Q: What does HSE06 hybrid DFT give for Hf4ZrSe8Te2 (P3m1) (at 6 GPa)?
A: The calculated band gap is 0.0 eV.

Q: What does r2SCAN meta-GGA give for Zr₃TiSb₂As₂ (P3̄m1) (P3m1 order with 5% unlike pairs) (remark: doubtful: a label or description may not fit the structure that was computed)?
A: The calculated band gap is 0.0 eV.

Task: estimate the HISS+SOC result for fluorite-type PtSn₂ (+0.75% biaxial strain in the (111) plane).
Answer: calculated band gap 0.0 eV

Task: estimate the r2SCAN+SOC result for CeBiTe (P4/nmm) (-4.5% biaxial strain in the (100) plane).
Answer: calculated band gap 0.0 eV

Q: What does B3PW91 give for BiSbO₂Se (Cmmm) (-2.25% biaxial strain in the (001) plane, other dimensions held)?
A: The calculated band gap is 0.8 eV.

Task: estimate the N12 result for VMoF₆ (I4/mmm).
Answer: calculated band gap 0.0 eV

Task: estimate the HSE06 hybrid DFT result for Sc₂NiIn₈ (P4/mmm).
Answer: calculated band gap 0.0 eV

Q: What does revPBE0 give for stannite Cu₂CdSiTe₄?
A: The calculated band gap is 2.0 eV.

In the lab, HfO2 (phase not stated) shows a band gap of 6.0 eV.
Task: estimate the HSE06 hybrid DFT result for HfO₂ (Pmn2₁).
Answer: calculated band gap 5.5 eV

Q: What does r2SCAN meta-GGA give for TaZr₄W₅ (P4/mmm) (on the lattice of TaNb4W5)?
A: The calculated band gap is 0.0 eV.

Q: What does SCAN give for Sc₂GaAlN₄ (I4̄)?
A: The calculated band gap is 3.2 eV.

Q: What does GGA-PBEsol give for V₄Ru₈Ga₃Si (Pmmm) (-2% uniaxial strain along [010])?
A: The calculated band gap is 0.0 eV.

Experiment gives SrHfO3 (cubic perovskite, Pm-3m) a band gap of 6.1 eV.
Task: estimate the r2SCAN meta-GGA result for SrHfO₃ (P6₃/mmc).
Answer: calculated band gap 4.3 eV

In experiments on C2H5NO2 (P31), the optical gap is 4.86 eV (UV-vis transmission).
Task: estimate the DD-r2SCANH result for γ-glycine (C₂H₅NO₂) (P3₁).
Answer: calculated band gap 9.6 eV

Q: What does PBEsol+SOC give for Rb₃FeH₆ (Fm3̄m)?
A: The calculated band gap is 0.0 eV.

Task: estimate the HSE06 hybrid DFT result for Hf3Zr3VBi2 (P-62m).
Answer: calculated band gap 0.0 eV